Simulation summary

According to DFT (PBE), rhombohedral K4ZnP2 (space group R-3m) has a cell volume per atom of 34.9 Å³ per atom. As measured, it has a volume of 34.53 Å³/atom (diffraction).
At the r2SCAN meta-GGA level, monoclinic NaCuFe2Se3S (space group Cm) shows a cell volume per atom of 23.9 Å³ per atom.
According to DFT (PBE), orthorhombic CaPdBi (space group Pnma) has a cell volume per atom of 24.8 Å³ per atom.
According to r²SCAN+U, KFe7O11 (space group R-3m) has a cell volume per atom of 11.3 Å³ per atom.
According to r2SCAN meta-GGA, orthorhombic AcBiTe (space group Pnma) has a cell volume per atom of 36.0 Å³ per atom.
According to BEEF-vdW, rhombohedral LiPdF3 (space group R3c) has a cell volume per atom of 13.0 Å³ per atom.
According to r2SCAN meta-GGA, rhombohedral Eu4N3Cl (space group R-3m) has a cell volume per atom of 18.5 Å³ per atom.
According to r²SCAN+rVV10, monoclinic TcCl4 (space group P2/c) has a cell volume per atom of 24.1 Å³ per atom. Experimentally, TcCl4 (Pbca) has a volume of 24.69 Å³/atom (diffraction).
At the DFT (PBE) level, monoclinic Na4SiSe3S (space group P21) shows a cell volume per atom of 25.6 Å³ per atom.
At the r²SCAN+U level, tetragonal NiMnF6 (space group I4/m) shows a cell volume per atom of 12.9 Å³ per atom.
According to r²SCAN+rVV10, poitevinite (CuSO4·H2O) has a cell volume per atom of 9.6 Å³ per atom. In experiments on it, the volume is 9.69 Å³/atom (100 K, diffraction).
At the r²SCAN+rVV10 level, triclinic K3Ti3I14 (space group P-1) shows a cell volume per atom of 39.6 Å³ per atom.
According to r2SCAN meta-GGA, hexagonal V3B4C (space group P63/mmc) has a cell volume per atom of 8.1 Å³ per atom.
At the vdW-DF3-opt2 level, TaTcO4Cl4 (space group Amm2) shows a cell volume per atom of 20.6 Å³ per atom.
According to DFT (PBE), orthorhombic RbMnFeF6 (space group Imma) has a cell volume per atom of 16.5 Å³ per atom.
At the r²SCAN+U level, monoclinic FeAsO4 (space group Cc) shows a cell volume per atom of 18.0 Å³ per atom. Experimentally, FeAsO4 (P21/c) has a volume of 12.36 Å³/atom (diffraction).
According to r2SCAN meta-GGA, Rb2NiF6 (space group Fm-3m) has a cell volume per atom of 16.5 Å³ per atom. Experiment gives it a volume of 16.83 Å³/atom (diffraction).
At the r2SCAN meta-GGA level, orthorhombic GdCo2RuB2 (space group Cmmm) shows a cell volume per atom of 11.7 Å³ per atom.
At the r2SCAN meta-GGA level, orthorhombic TaMn6Ir6 (space group Cmmm) shows a cell volume per atom of 14.3 Å³ per atom.
According to r2SCAN meta-GGA, monoclinic Mn2NiZnAs2 (space group C2) has a cell volume per atom of 15.4 Å³ per atom.
At the r²SCAN+rVV10 level, triclinic Ca(H2SO4)(SO4)·H2O (space group P-1) shows a cell volume per atom of 11.4 Å³ per atom.
At the r²SCAN+rVV10 level, K2TaCl6 (space group P21/c) shows a cell volume per atom of 26.4 Å³ per atom. In the lab, K2TaCl6 (Fm-3m) shows a volume of 27.72 Å³/atom (293 K, diffraction).
At the r²SCAN+rVV10 level, trigonal Sr5Pb2S2I10 (space group P3m1) shows a cell volume per atom of 40.0 Å³ per atom.
At the r2SCAN meta-GGA level, trigonal NaY2C (space group P-3m1) shows a cell volume per atom of 26.5 Å³ per atom.
At the r2SCAN meta-GGA level, hexagonal Mn3Ir3Ge2B (space group P-6) shows a cell volume per atom of 13.9 Å³ per atom.
At the DFT (PBE) level, orthorhombic TaCuGa (space group Cmcm) shows a cell volume per atom of 14.6 Å³ per atom.
According to r2SCAN meta-GGA, monoclinic Zn2InCr3O8 (space group C2) has a cell volume per atom of 10.9 Å³ per atom.
According to r2SCAN meta-GGA, tetragonal SrY2BeO5 (space group I4/mcm) has a cell volume per atom of 11.7 Å³ per atom.
According to r2SCAN meta-GGA, hexagonal YCo3B2 (space group P6/mmm) (spin polarisation off) has a cell volume per atom of 10.7 Å³ per atom. Experimentally, YCo3B2 (P6/mmm) has a volume of 11.01 Å³/atom (diffraction).
At the r2SCAN meta-GGA level, monoclinic Li3ScCl6 (space group C2/m) shows a cell volume per atom of 20.8 Å³ per atom.
At the HSE06 hybrid DFT level, monoclinic K4MgCr2F11 (space group C2/c) shows a cell volume per atom of 15.2 Å³ per atom.
At the r2SCAN meta-GGA level, monoclinic LaSbSe (space group P21/m) (spin polarisation off) shows a cell volume per atom of 28.4 Å³ per atom.